Within PBEsol, TaSi6C7 (No. 160) is found to have a ΔEf of -0.15 eV atom⁻¹.
Within PBE+D4, ordered Na0.5Li0.5S (No. 187) (remark: doubtful: it includes the strain energy of another functional's geometry) is found to have a ΔEf of -0.95 eV atom⁻¹.
PbTi2GeO6 (No. 99) was studied in PBEsol, where its ΔEf equals -2.36 eV atom⁻¹.
Within PBEsol, Y3AlN4 (I4/mmm) (Immm order with 50% unlike pairs) is found to have a ΔEf of -1.52 eV atom⁻¹.
Within PET-MAD-S 1.6 (machine-learned potential), NbMo2N3 (No. 164) is found to have a ΔEf of -0.73 eV atom⁻¹.
Within r2SCAN, KBiS2 (No. 74) is found to have a ΔEf of -0.80 eV atom⁻¹.
OsTcO6 (No. 123) was studied in optB88-vdW, where its ΔEf equals -1.44 eV atom⁻¹.
TiNiAl2 (No. 225) was studied in PBEsol (remark: doubtful), where its ΔEf equals -0.32 eV atom⁻¹.
Zr2Co2AsSb (No. 160) was studied in PBE, where its ΔEf equals -0.80 eV atom⁻¹.
Within PBE, TaNbO4 (Cmmm) (remark: doubtful: it includes the strain energy of another functional's geometry) is found to have a ΔEf of -2.58 eV atom⁻¹.
AsGaSe2Te (No. 160) was studied in vdW-DF-C09 (remark: doubtful: it includes the strain energy of another functional's geometry), where its ΔEf equals -0.19 eV atom⁻¹.
As measured, GaAs (F-43m) has a formation enthalpy of -17 kcal/mol (298 K). Within PBEsol, zinc blende GaAs is found to have a ΔEf of -0.32 eV atom⁻¹.
Within revPBE, Pt2NBr (No. 115) (remark: doubtful: it includes the strain energy of another functional's geometry) is found to have a ΔEf of 0.62 eV atom⁻¹.
Within PBE, Ta2N2PBr (No. 7) is found to have a ΔEf of -0.64 eV atom⁻¹.
Within PBEsol, NbMo (No. 65) is found to have a ΔEf of -0.08 eV atom⁻¹.
In the lab, ScSb (Fm-3m) shows a formation enthalpy of -224 kJ/mol (298 K, direct synthesis calorimetry). Within PBE, rock salt ScSb is found to have a ΔEf of -0.94 eV atom⁻¹.
PbMgSSe (No. 187) was studied in MS2 (remark: doubtful: it includes the strain energy of another functional's geometry), where its ΔEf equals -0.72 eV atom⁻¹.
Hg4SSeTe2 (No. 10) was studied in MACE-MPA-0 (machine-learned potential), where its ΔEf equals -0.02 eV atom⁻¹.
Within PBE, TmMn2B2C (No. 139) is found to have a ΔEf of -0.27 eV atom⁻¹.
FeRu (P4/mmm) was studied in PBEsol (remark: doubtful), where its ΔEf equals 0.14 eV atom⁻¹.
In experiments on Na2Si2O5 (SOL-A), the formation enthalpy is -590.36 kcal/mol (298 K). Na2Si2O5 (No. 37) was studied in SevenNet-0+D3(BJ) (machine-learned potential), where its ΔEf equals -2.59 eV atom⁻¹.
Within PET-OMat-S (machine-learned potential), Pb4SnS3Te2 (No. 107) is found to have a ΔEf of -0.44 eV atom⁻¹.
Within TPSS, BaSb2 (No. 191) is found to have a ΔEf of -0.72 eV atom⁻¹.
Within vdW-DF-cx, Ru2CoNiSi8 (No. 160) (remark: doubtful: it includes the strain energy of another functional's geometry) is found to have a ΔEf of -0.37 eV atom⁻¹.
In4PNSb2 (No. 25) was studied in PET-OMat-S (machine-learned potential), where its ΔEf equals 0.08 eV atom⁻¹.
Within PBE, B5N2P2As (No. 8) is found to have a ΔEf of -0.22 eV atom⁻¹.
RuCoPdSi6 (No. 44) was studied in PBE, where its ΔEf equals -0.35 eV atom⁻¹.
GdMoO4Cl (No. 12) was studied in PBE+U, where its ΔEf equals -2.73 eV atom⁻¹.
Cr6RuPdN2 (P4/mmm) was studied in SevenNet-l3i5 (machine-learned potential), where its ΔEf equals -0.28 eV atom⁻¹.
BaPbTi2O6 (No. 107) was studied in MACE-MPA-0 (machine-learned potential) (remark: doubtful: it relaxed to a cell whose proportions differ from the given one's by over 8%), where its ΔEf equals -2.85 eV atom⁻¹.
Li2Ni3VO8 (No. 13) was studied in PBE+U, where its ΔEf equals -1.57 eV atom⁻¹.
Within PBE+D3(BJ), AlB7P8 (No. 187) is found to have a ΔEf of 0.14 eV atom⁻¹.